With DFT (r2SCAN), we obtain for K₅AgSe₃ in P-62m, #189 (biaxially strained by +0.75% in the (0001) plane) a calculated band gap of 1.43 eV. With RPBE, we obtain for ordered Hf₀.₅Zr₀.₅NiSi₂ in Pm, #6 (biaxially strained by +1.5% in the (001) plane) a calculated band gap of 0.00 eV. With hybrid DFT (HSE06), we obtain for a 2D sheet of GeGa₂Te₄ a calculated band gap of 0.00 eV. With PBEsol0, we obtain for Sn2GeSi in R3m a calculated band gap of 1.05 eV. Calculations on Ti₃CrCN₃ in Cm, #8 (-2% uniaxial strain parallel to [001]) with DFT (r2SCAN) yield a calculated band gap of 0.00 eV. With WC, we obtain for antiperovskite Y3TlC in Pm-3m a calculated band gap of 0.00 eV. Calculations on GaAlAsBi in R3m, #160 (biaxially strained by +1% in the (11-20) plane) with DFT-LDA yield a calculated band gap of 0.00 eV. Calculations on TiSn₂Si₃O₁₂ in P2, #3 with PBE0+D3(BJ) yield a calculated band gap of 5.99 eV. With HSEsol, we obtain for Sr₂TiPbO₆ in P4/mmm, #123 a calculated band gap of 1.18 eV. With r²SCAN+D4, we obtain for In₂NP in P3m1, #156 a calculated band gap of 0.00 eV. Calculations on ZrNbRu₂Si₂ in Pm, #6 (under 2 GPa) with DFT (r2SCAN) yield a calculated band gap of 0.00 eV. Calculations on CdHgPCl in Pmm2, #25 (biaxially strained by +2.4% in the (010) plane, cell otherwise fixed) with HSE06@PBE yield a calculated band gap of 1.67 eV. With DFT (PBE), we obtain for CoAg₂Al₂ in R-3m, #166 (AFM stacking of FM (11-20) layers) a calculated band gap of 0.00 eV. With DFT (r2SCAN), we obtain for cubic SrNbO₃ (biaxially strained by -2.25% in the (001) plane) a calculated band gap of 0.00 eV. Calculations on SrEu in Cmmm, #65 (under +4.5% shear between [010] and [001]) with DFT (r2SCAN) yield a calculated band gap of 0.00 eV. With DFT-LDA, we obtain for TiSiS4 in P-4m2 a calculated band gap of 0.52 eV. Calculations on Gd2EuO3 in Imm2 (+4.5% uniaxial strain along [100]) with HSE03 yield a calculated band gap of 0.00 eV. Calculations on SrCdZnAs₂ in P3m1, #156 (biaxially strained by +1% in the (0001) plane) with hybrid DFT (HSE06) yield a calculated band gap of 0.87 eV. Calculations on KCdSb in P4/nmm, #129 (+1.5% uniaxial strain parallel to [110]) with WC yield a calculated band gap of 0.00 eV. Calculations on ordered WSe₁.₂₅Te₀.₇₅ in Cm, #8 (+1.5% uniaxial strain parallel to [001]) with PBE+D3(BJ) yield a calculated band gap of 0.75 eV. Calculations on TiOHCl in Pmm2, #25 (biaxially strained by -1.6% in the (001) plane) with DFT (PBE) yield a calculated band gap of 0.00 eV. With GLLB-SC, we obtain for GaAlN2 in P3m1 (+2% uniaxial strain along [1-100], other dimensions held) a calculated band gap of 3.95 eV. When unstrained BN (P-6m2) is measured, the optical gap is 6.04 eV (deep-UV cryogenic micro-photoluminescence of the exciton). Calculations on BN in P-6m2, #187 (biaxially strained by +3% in the (0001) plane) with rev-vdW-DF2 yield a calculated band gap of 4.12 eV. With HSE06@PBE, we obtain for Cs₂ZnBr₄ in Pnma, #62 (+1% uniaxial strain parallel to [010]) a calculated band gap of 5.10 eV. With PBE0, we obtain for ordered AlTe₀.₅Se₀.₂₅S₀.₂₅ in P3m1, #156 a calculated band gap of 2.25 eV. Calculations on Hf₂Ti₂AlN₃ in P-3m1, #164 (biaxially strained by +0.75% in the (0001) plane) with PW91 yield a calculated band gap of 0.00 eV. With DFT (PBE), we obtain for Sc₂FeAlO₆ in C2/m, #12 a calculated band gap of 0.00 eV. With DFT-LDA, we obtain for Al4As3Sb in Cm (+4.5% biaxial strain in the (010) plane) a calculated band gap of 0.18 eV. Calculations on MnFe₂Pd₄Ni₅ in Pmm2, #25 (biaxially strained by -1% in the (001) plane) with DFT (PBEsol) yield a calculated band gap of 0.00 eV. With DFT (PBEsol), we obtain for ordered Sn₀.₈₁₂₅Si₀.₁₈₇₅ in P3m1, #156 a calculated band gap of 0.00 eV. Calculations on a 2D sheet of MoSSe with DFT (PBEsol) yield a calculated band gap of 1.70 eV. Experiment gives unstrained SiO2 (quartz, P3121) a band gap of 9.0 eV (approximate). With hybrid DFT (HSE06), we obtain for α-cristobalite SiO₂ in P4₁2₁2, #92 (biaxially strained by +2% in the (110) plane) a calculated band gap of 7.53 eV.